## Ca₂CdP₂ in Cmc2₁, no. 36
r²SCAN results
computed smallest valence-to-conduction band separation at the same k-point: 1.72 eV
experiment: optical gap = 1.98 eV (at an unstated temperature, by optical measurements)

## stillwellite-type LaSiBO₅ in P3₁, no. 144
r2SCANh results
ΔHf: -3.28 eV per atom

## Ni
G0W0@PBEsol results
electron lifetime at 2 eV (G0W0 on PBEsol): 3.8 fs
PBEsol+G₀W₀ inelastic mean free path (IMFP) of 2 eV electrons: 4.5 nm
PBEsol+G₀W₀ inelastic mean free path (IMFP) of 5 eV electrons: 1.8 nm
hole lifetime at 2 eV (G0W0 on PBEsol): 1.5 fs
hole IMFP at 2 eV from PBEsol-based G0W0: 0.4 nm
λ_maj/λ_min for 2 eV electrons (G0W0/PBEsol): 4.3

## BaSm2PtO5 in P4/mbm
r²SCAN results
ΔHf: -2.92 eV per atom

## Sr2Y2O5 in Cmce
HSE results
cell volume per atom: 14.1 Å³ per atom

## CN in Pnnm, no. 58
r2SCAN, from the elastic constants results
longitudinal sound velocity vl (polycrystalline average): 15.35 km s⁻¹
vt (polycrystal): 9.98 km s⁻¹
Debye characteristic temperature from elastic data: 1752 K

## Sr₂CoO₃ in Immm, no. 71
r2SCAN+rVV10 results
frequency of the softest optical mode at the Brillouin-zone center: 127 cm⁻¹
highest Γ-point phonon frequency without LO–TO splitting: 549 cm⁻¹

## Zn₂Sn₂Sb₃P(110) surface in C2, no. 5
r2SCAN+rVV10 results
remark: may be polar
surface energy: 0.72 J m-2

## LiBaYTe₃ in Cmcm, no. 63
MPB, on r2SCAN with the gap of HSE06 results
shortest anomalous-dispersion wavelength λ_min of a waveguide: 901 nm

## Mg₅Se₄S in Cmc2₁, no. 36, wavelength: 355, thickness: 2000, diameter: 80, bias: 5, gap: HSE06, bands: semilocal
a photodiode's simulation (drift-diffusion, with HSE06's gap and AMSET on r2SCAN's bands) results
quantum efficiency under 355 nm illumination: 0.00 %
bandwidth-efficiency product (BEP): 0.00 GHz

## Ac₅Pd₂O₁₂(112̄) surface in C2/m, no. 12
r²SCAN results
surface energy: 0.74 J m-2

## Ti₂SnC MAX phase in P6₃/mmc, no. 194
r2SCAN, harmonic results
highest phonon frequency calculated with r2SCAN: 621 cm⁻¹
lowest r2SCAN vibrational frequency among modes that double the unit cell (negative for an imaginary mode): 46 cm⁻¹
ω_upper/ω_lower of the lowest phonon gap (r2SCAN, 1 if none): 1.54
harmonic vibrational heat capacity per unit volume at 298 K calculated with r2SCAN: 2.264 MJ/(m³·K)